{"formula": "Ti5Pd", "sg": "Cmmm, no. 65", "case": "uniaxial strain ε = +1% along [100]", "xc": "DFT-HSE06", "cell volume per atom [Å³ per atom]": 16.5}
{"formula": "PbCdSe2", "sg": "R3m, no. 160", "xc": "DFT-PBEsol", "cell volume per atom [Å³ per atom]": 32.6}
{"formula": "thortveitite-type Sc2Si2O7", "case": "+2.4% (001) biaxial strain", "xc": "DFT-PBEsol", "cell volume per atom [Å³ per atom]": 11.7, "lab value": "unstrained Sc2Si2O7 (C2/m): volume 11.47 Å³/atom (diffraction)"}
{"formula": "MgCdSnS3", "sg": "P3m1", "case": "-0.5% biaxial strain in the (11-20) plane", "xc": "DFT (LDA)", "cell volume per atom [Å³ per atom]": 20.0}
{"formula": "ZrAuGe2", "sg": "P4/mmm, no. 123", "xc": "DFT-PBEsol", "cell volume per atom [Å³ per atom]": 17.4}
{"formula": "Pd5SnSe2", "sg": "I4/mmm, no. 139", "case": "-1.5% (001) biaxial strain", "xc": "HSE06+D3(BJ)", "cell volume per atom [Å³ per atom]": 16.5}
{"formula": "B2 AlRu", "sg": "Pm-3m", "xc": "vdW-DF3-opt2", "cell volume per atom [Å³ per atom]": 13.4, "lab value": "volume 13.39 Å³/atom (diffraction)"}
{"formula": "NaAlSi", "sg": "P-6m2, no. 187", "xc": "WC", "cell volume per atom [Å³ per atom]": 23.7, "lab value": "NaAlSi (P4/nmm): volume 21.03 Å³/atom (diffraction)"}
{"formula": "Na2CdSiSe4", "sg": "I-4, no. 82", "xc": "PET-OMat-S+D3(BJ) (machine-learned potential)", "remark": "doubtful: it relaxed to a cell whose proportions differ from the given one's by over 8%", "cell volume per atom [Å³ per atom]": 26.8}
{"formula": "Ca2ZnAl3", "sg": "R-3m", "xc": "MACE-MPA-0 (machine-learned potential)", "cell volume per atom [Å³ per atom]": 20.8}
{"formula": "ScPdIn5", "sg": "P4/mmm, no. 123", "xc": "PET-OMAD-S (machine-learned potential)", "cell volume per atom [Å³ per atom]": 21.8}
{"formula": "GeO2", "sg": "I4/m, no. 87", "xc": "DFT-r2SCAN", "cell volume per atom [Å³ per atom]": 11.4, "lab value": "GeO2 (P42/mnm): volume 9.26 Å³/atom (diffraction)"}